Computed values

Compound; Space group; Case; measured; Theory; Result
TiV5Sb2; P-4m2; -; -; PBEsol; "density of states within about 0.2 eV of the Fermi level 1.145 states/eV per atom; shear modulus (Hill average) 55.73 GPa; Young's modulus (Hill average) 151.4 GPa; elastic constant C11 278.6 GPa; elastic constant C12 129.2 GPa; elastic constant C13 135.5 GPa"
tetragonal indium monosulfide (InS); #139; -; InS (orthorhombic, Pnnm): smallest direct gap 2.58 eV (single crystal, 10 K, optical absorption); HSE06+D3(BJ); calculated smallest direct gap 1.782 eV
Au2In2TeSe3; P1; -; -; LDA; hole mass (harmonic mean over directions) 0.330 m_e
CaAuSb; P63mc; +2.4% uniaxial strain along [1-100]; -; revTPSS; calculated band gap 0.00 eV